Simulation summary

* Ga₆P₂As₃Sb in Pmm2, keeping the In₆P₂As₃Sb lattice: GGA-PBEsol calculated E_gap 0.00 eV
* K₂Mg₂SbP in P4mm, 1/1 superlattice: AM05 calculated E_gap 1.18 eV
* Cu2CdGeTe4 in I-42m, -1.6% uniaxial strain along [001]: GW (G₀W₀@HSE06) calculated E_gap 0.56 eV
* 1T-tin(IV) selenide, P = 1 GPa: HSE06+D3(BJ) calculated E_gap 1.19 eV; vs measured: SnSe2 (CdI2 type (C6), P-3m1) at ambient pressure: band gap 1.0 eV (indirect)
* V₃InC₂ in P6₃/mmc: r2SCAN+rVV10 calculated E_gap 0.00 eV
* LiAgAl₂Se₃Te in P1: N12 calculated E_gap 1.91 eV
* InAl₄P₄As in R3m: HISS calculated E_gap 2.19 eV
* CuAl₂Se₃I in Cm, P = 8 GPa: v2-sregTM calculated E_gap 1.48 eV
* CaAl2S4 in I422: evGW@r2SCAN calculated E_gap 5.90 eV; vs measured: CaAl2S4 (Fddd): optical gap 4.83 eV (at 13 K, by optical absorption, on a single crystal)
* Cs2CaI4 in I4/mmm, -0.8% biaxial strain in the (001) plane: r²SCAN calculated E_gap 4.19 eV
* RbLi₂Sb in R3m: LC-ωPBE calculated E_gap 4.70 eV
* In₂Ga₃As₄Sb in R3m, (0001) plane strained biaxially by -2%: HSE calculated E_gap 0.00 eV
* Cd4SSeTe2 in R-3m, at 1.5 GPa: HSE calculated E_gap 0.00 eV
* SrYAuSe3 in Cmcm: r2SCAN+SOC calculated E_gap 1.50 eV
* FeCo₂Al₄ in I4/mmm: WC calculated E_gap 0.00 eV
* Al₂SiSe in I4̄2d: HSE calculated E_gap 1.81 eV